According to PBEsol, WMoN2 (space group P3m1) has a density of states at the Fermi level of 0.326 states/eV per atom. At the LDA level, PbSnS2 (space group P4mm, no. 99) (remark: doubtful: it includes the strain energy of another functional's geometry) shows a formation energy of -0.4 eV per atom. According to PBEsol, scheelite-type AgReO4 (remark: doubtful) has a hole mass (harmonic mean over directions) of 2.136 m_e. At the HSE06 level, wurtzite SiGe shows a theoretical smallest direct gap of 1.146 eV. At the PBEsol level, GaAl2P3 (space group P3m1, no. 156) shows a shear modulus (Hill average) of 48.00 GPa, a Young's modulus (Hill average) of 121.5 GPa, an elastic constant C11 of 159.4 GPa, an elastic constant C12 of 54.49 GPa and an elastic constant C13 of 44.85 GPa. At the r2SCAN+D3(BJ) level, chalcopyrite CuGaSe2 ((001) in-plane biaxial strain of +3%) (remark: without LO-TO splitting) shows a highest zone-center phonon of 243 cm⁻¹. Measurements on unstrained CuGaSe2 (I-42d) find a highest zone-centre phonon of 257 cm⁻¹ (polarised infrared reflectivity). According to r2SCAN, MnRhLi2 (space group Fm-3m, no. 225) (P = 3 GPa) has a magnetic moment of 1.1 μB per atom. According to PET-OMAD-S (machine-learned potential), SnSi2Ge3 (space group P3m1, no. 156) ((0001) in-plane biaxial strain of +3%) has an energy relative to the unstrained cell of 16.45 meV/atom and a mean in-plane stress, positive in tension of 3.600 GPa. According to SCAN, Pt3NiGeSi3 (space group Pm, no. 6) ([001]–[010] shear strain: +2.25%) has a density of states within about 0.2 eV of the Fermi level of 0.267 states/eV per atom. At the PBEsol level, PtNiRuSi6 (space group Imm2, no. 44) shows a volume of 15 Å³ per atom. According to PBE, GeSi4 (space group R-3m, no. 166) ([11-20]–[1-100] shear strain: +3.6%) has a theoretical band gap of 0.3 eV. When Si0.8Ge0.2 (alloy, amorphous) is measured, the optical gap is 1.62 eV (film, hydrogenated (a-Si1-xGex:H), glow discharge). At the r2SCAN level, MoSi2-type Hf2Cu (space group I4/mmm, no. 139) shows a formation energy of -0.2 eV per atom.